Calculated properties

| Formula | Space group | Method | Remark | Result | observed |
|---|---|---|---|---|---|
| Sr2(NO3)(OH)3 | P-62m | DFT (r2SCAN) | - | V/N 11.2 Å3/atom | volume = 11.20 Å³/atom (293 K, diffraction) |
| ordered MgSe0.75S0.25 | Pmn2_1 | r2SCAN and r2SCAN+rVV10 | signs depend on the cell's orientation | Pockels tensor component r33 -1.29 pm/V; Pockels tensor component r13 0.21 pm/V; Pockels tensor component r23 0.20 pm/V; Pockels tensor component r42 0.14 pm/V; Pockels tensor component r51 0.14 pm/V | - |